{"compound": "BaPbHfZrO6", "space_group": "Pmmm", "method": "DFT-PBEsol", "calculated band gap [eV]": 3.42}
{"compound": "hexagonal CInTi2", "space_group": "P6_3/mmc", "system": "under an applied pressure of 9 GPa", "method": "DFT-PBEsol", "volume [Å³/atom]": 13.9}
{"compound": "tetragonal Cu3FeMnNi3", "space_group": "P-4m2", "method": "PET-OMat-S (machine-learned potential)", "remark": "without LO-TO splitting", "top optical phonon [cm-1]": 267}
{"compound": "zinc-blende hafnium carbide", "space_group": "F-43m", "method": "HSEsol", "calculated band gap [eV]": 0.88}
{"compound": "low-temperature lithium arsenate", "observed": "formation enthalpy -1702 kJ/mol (298 K, Barin's thermochemical tables)", "method": "DFT-r2SCAN", "remark": "doubtful: it includes the strain energy of another functional's geometry", "energy of formation [eV/atom]": -2.13}
{"compound": "rhombohedral carbon (C)", "space_group": "R-3", "observed": "C (diamond, Fd-3m): smallest direct gap 7.3 eV (Γ25'v to Γ15c)", "method": "DFT-PBEsol", "calculated smallest direct gap [eV]": 4.713}
{"compound": "cubic Co2GeV", "space_group": "Fm-3m", "system": "under an applied pressure of 4 GPa", "method": "DFT-r2SCAN", "density of states within about 0.2 eV of the Fermi level [states/eV per atom]": 0.681, "mean Fermi velocity [10⁵ m/s]": 2.215, "spin polarisation near the Fermi level [%]": 99.98, "largest spin moment on one atom [μB]": 1.157}
{"compound": "orthorhombic FeLi2O3", "space_group": "Cmc2_1", "system": "+2% biaxial strain in (100), no Poisson relaxation", "method": "DFT-r2SCAN", "calculated smallest direct gap [eV]": 0.900}
{"compound": "zinc-blende manganese mononitride", "method": "AM05", "remark": "doubtful", "density of states within about 0.2 eV of the Fermi level [states/eV per atom]": 0.591}
{"compound": "monoclinic Ge3Si5", "space_group": "Cm", "system": "+1% strain applied along the [100] axis", "method": "DFT-PBE", "hole mass (harmonic mean over directions) [m_e]": 0.167}
{"compound": "fluorite-type purple plague", "observed": "volume 18.00 Å³/atom (diffraction)", "method": "DFT-r2SCAN", "volume [Å³/atom]": 18.0}
{"compound": "tetragonal KO6Ti2Y", "space_group": "P4/mmm", "method": "DFT-r2SCAN", "calculated band gap [eV]": 2.07}
{"compound": "trigonal CuFeOSe", "space_group": "P3m1", "method": "DFT-r2SCAN", "remark": "not the ground state", "density of states within about 0.2 eV of the Fermi level [states/eV per atom]": 0.460, "mean Fermi velocity [10⁵ m/s]": 2.513, "spin polarisation near the Fermi level [%]": -47.12, "largest spin moment on one atom [μB]": 3.448}
{"compound": "lead(II) oxide (PbO)", "system": "atomically thin sheet", "method": "DFT-PBE", "electron affinity [eV]": 2.06}
{"compound": "rhombohedral BiFeLaO6Sc", "space_group": "R3", "method": "DFT-PBEsol", "volume [Å³/atom]": 12.8}
{"compound": "trigonal Ge5Si6Sn", "space_group": "P3m1", "system": "+1% strain applied along the [0001] axis", "method": "GFN1-xTB (tight binding)", "calculated band gap [eV]": 0.00}
{"compound": "NbAs", "space_group": "I41md", "observed": "highest zone-centre phonon 268.2 cm⁻¹ (non-centrosymmetric body-centred tetragonal (NbAs type), single crystal, 300 K, polarized micro-Raman)", "method": "SevenNet-0 (machine-learned potential)", "remark": "without LO-TO splitting", "top optical phonon [cm-1]": 217}
{"compound": "monoclinic Be3Cd4SeTe6", "space_group": "Cm", "method": "PBE+D3", "mean electron mass [m_e]": 0.14}
{"compound": "AuIn", "space_group": "Pm-3m", "method": "DFT-PBEsol", "volume [Å³/atom]": 20.1}
{"compound": "orthorhombic O5STi", "space_group": "Pnma", "method": "DFT-PBE", "remark": "doubtful", "hole mass (harmonic mean over directions) [m_e]": 1.746}
{"compound": "B2 CoAl", "space_group": "Pm-3m", "method": "DFT-r2SCAN", "volume [Å³/atom]": 11.2}
{"compound": "hexagonal As2CCa3Ti", "space_group": "P-6m2", "method": "DFT-PBEsol", "density of states within about 0.2 eV of the Fermi level [states/eV per atom]": 1.059}
{"compound": "Sn2GeC", "space_group": "P3m1", "method": "MS2", "mean Fermi velocity [10⁵ m/s]": 4.039}
{"compound": "hexagonal Re2Sc", "space_group": "P6_3/mmc", "method": "PET-MAD-S 1.6 (machine-learned potential)", "energy of formation [eV/atom]": -0.40}
{"compound": "cubic Co4MoTi", "space_group": "F-43m", "method": "MACE-MPA-0 (machine-learned potential)", "lowest optical phonon at the zone centre (negative if imaginary) [cm⁻¹]": 36.43}
{"compound": "cubic MnO6Sr2Zr", "space_group": "Fm-3m", "method": "PBE+U", "volume [Å³/atom]": 12.8}
{"compound": "hexagonal Mo3Se8W", "space_group": "P-6m2", "method": "DFT-PBE", "hole mass (harmonic mean over directions) [m_e]": 0.997}
{"compound": "monoclinic NbO5Ta", "space_group": "Pm", "method": "SevenNet-l3i5 (machine-learned potential)", "volume [Å³/atom]": 14.3}
{"compound": "orthorhombic AgPt2Zn", "space_group": "Pmmm", "system": "+2% biaxial strain in (100), no Poisson relaxation", "method": "DFT-PBEsol", "mean distance to the nearest neighbour [Å]": 2.742, "shortest distance from Pt to its first shell of neighbours [Å]": 2.716, "longest distance from Pt to its first shell of neighbours [Å]": 3.128}
{"compound": "orthorhombic Ge8Mo2NbW", "space_group": "Pmmm", "system": "ε = +2% along [100], all other strain components zero", "method": "DFT-PBE", "density of states within about 0.4 eV of the Fermi level [states/eV per atom]": 0.320, "energy relative to the unstrained cell [meV/atom]": 5.032, "uniaxial stress, positive in tension [GPa]": 4.982}
{"compound": "PbRe2O6", "space_group": "R-3m", "system": "+2.4% uniaxial strain along [0001], other dimensions held", "method": "DFT-r2SCAN", "remark": "doubtful", "density of states within about 0.4 eV of the Fermi level [states/eV per atom]": 0.387}
{"compound": "VRu2NbO8", "space_group": "Pm", "system": "on the lattice of VTa2NbO8", "method": "DFT-PBEsol", "remark": "doubtful", "largest spin moment on one atom [μB]": 0.469}